DFT results

1. GaTe (space group R-3m): mTASK calculated bandgap 1.18 eV [experimental value: GaTe (layered, C2/m): band gap = 1.8 eV (0 K)]
2. SnBaN2 (space group No. 129): r²SCAN (remark: without LO-TO splitting) top zone-centre optical mode 645 cm^-1
3. Rb4SSe (space group P4/mmm), on the lattice of K4SSe: HSE06 calculated direct gap E_g,dir 3.112 eV
4. D022 Ni3W: GAM (remark: without LO-TO splitting) top zone-centre optical mode 288 cm^-1
5. GaLi3 (space group No. 225), external pressure of 3 GPa: PBEsol minimum optical phonon frequency ω_min at the Γ point (imaginary modes negative) 238.0 cm^-1
6. Pt2NiAl (space group No. 123): LDA mean density of states in a window of roughly ±0.4 eV centred on E_F 0.814 states/eV per atom, largest single-site spin moment (m_max) 0.000 Bohr magnetons
7. SnCs2Cl4IBr (space group No. 107): PBEsol calculated bandgap 1.41 eV
8. Ru2VZr (space group No. 123): PBEsol average volume per atom 15.0 A^3/atom
9. PdCoMn4 (space group No. 123): r²SCAN (remark: doubtful: it relaxed to a cell whose proportions differ from the given one's by over 8%; without LO-TO splitting) top zone-centre optical mode 270 cm^-1
10. SnCaAg2S4 (space group No. 121): LDA E_form -0.77 eV per atom
11. L12 PbPt3: OFR2 average volume per atom 16.9 A^3/atom [experimental value: volume = 16.71 Å³/atom (diffraction)]
12. Mo2SSe2Te (space group Pm), +2% biaxial strain in the (001) plane: r2SCAN+D3(BJ) average volume per atom 21.7 A^3/atom
13. Nb4TaTi3Si4 (space group C2/m): PBEsol (remark: doubtful: the cell and its end members may not have kept one structure) mixing energy relative to NbTiSi and NbTaSi in the I4/mmm structure -6.323 meV/atom
14. NaMgAsO4 (space group I-4): HSE12s calculated bandgap 6.17 eV
15. chalcopyrite TlCuTe2: r2SCAN+SOC average volume per atom 31.3 A^3/atom
16. K3PSe3S (space group Cm): mBEEF average volume per atom 32.1 A^3/atom